Crystal & Space group & Case & lab value & Theory & Result \\
\hline
rhombohedral SrZrP$_{2}$ & No. 166 & - & - & r²SCAN & magnetization M 0.00 Bohr magnetons per atom \\
tetragonal ordered Hg$_{0.8}$Zn$_{0.2}$Te$_{0.2}$Se$_{0.8}$ & No. 119 & - & - & r²SCAN+rVV10 & mean atomic volume 28.6 Å³ per atom \\
tetragonal CaRh$_{2}$B$_{2}$ & No. 139 & - & CaRh2B2 (Fddd): volume 14.29 Å³/atom (diffraction) & r²SCAN & mean atomic volume 14.6 Å³ per atom \\
tetragonal ordered CdTe$_{0.25}$Se$_{0.25}$S$_{0.5}$ & No. 82 & (102) slab & - & r²SCAN+rVV10 & semilocal ionization energy 5.93 eV; E$_{vac}$ − E$_{CBM}$ (semilocal DFT) 4.76 eV \\